DFT results

When vacancy-ordered double perovskite K₂HfCl₆ is calculated with DD-r²SCANH with spin-orbit coupling, the calculated bandgap is 7.06 eV.
When LiCrS (No. 216) is calculated with HSE06, the calculated bandgap is 1.25 eV.
When Be5Ga4B6S20 (I-4) is calculated with HSEsol, the calculated bandgap is 3.37 eV.
We ran HSE06 on Mg₃Hf₂Ta₂S₈ (No. 8) and found that its calculated bandgap is 0.66 eV.
When Li₄NiCr₃O₈ (No. 12) is calculated with r2SCAN, the calculated bandgap is 0.00 eV.
We ran HSE06 on K₃V(O₂)₄ (No. 121) and found that its calculated bandgap is 3.06 eV.
When Cs₃As (No. 194) is calculated with HSE06, the calculated bandgap is 0.38 eV.
When RbSbS₂ (No. 166) is calculated with r2SCAN, the calculated bandgap is 1.09 eV.
We ran HSE06 on Na₂ReO₄Cl (No. 81) and found that its calculated bandgap is 4.37 eV.
We ran HSE06 on PbMgF₆ (No. 148) and found that its calculated bandgap is 5.59 eV.
When Ag2PdBr6 (P-31c) is calculated with HSE06, the calculated bandgap is 0.73 eV.
When PbSc2O4 (Pmmn) is calculated with r²SCAN+rVV10, the calculated bandgap is 1.81 eV.
When Ti2RuAl (Fm-3m) is calculated with PBEsol, the calculated bandgap is 0.00 eV.
We ran GW (G0W0 from HSE06) on K₂PdH₆ (No. 225) (start: HSE06) and found that its calculated bandgap is 6.27 eV.
We ran HSE06 on wurtz-stannite Li₂CdSiS₄ and found that its calculated bandgap is 3.93 eV. When Li2CdSiS4 (Pmn21) is measured, the band gap is 3.76 eV.
When BiF₃ (No. 62) is calculated with r²SCAN+D4, the calculated bandgap is 5.39 eV.
We ran HSE06 on YBiUO₆ (No. 156) and found that its calculated bandgap is 3.00 eV.
When TlYSe₄ (No. 125) is calculated with r2SCAN, the calculated bandgap is 0.66 eV.
We ran HSE06 on NaOH (No. 57) and found that its calculated bandgap is 5.51 eV.
We ran PBEsol on fluorite-type PtGa2 (Fm-3m) and found that its calculated bandgap is 0.00 eV. As measured, it has a band gap of 0 eV (CaF2 type, a metal, no gap).
When RbPaSe3 (R-3m) is calculated with HSE06, the calculated bandgap is 1.39 eV.
When KPd2AlO6 (P-31m) is calculated with r²SCAN+rVV10, the calculated bandgap is 2.43 eV.
We ran r2SCAN on CmTaO₄ (No. 13) and found that its calculated bandgap is 3.72 eV.
When LuYO₃ (No. 8) is calculated with r2SCAN, the calculated bandgap is 4.34 eV.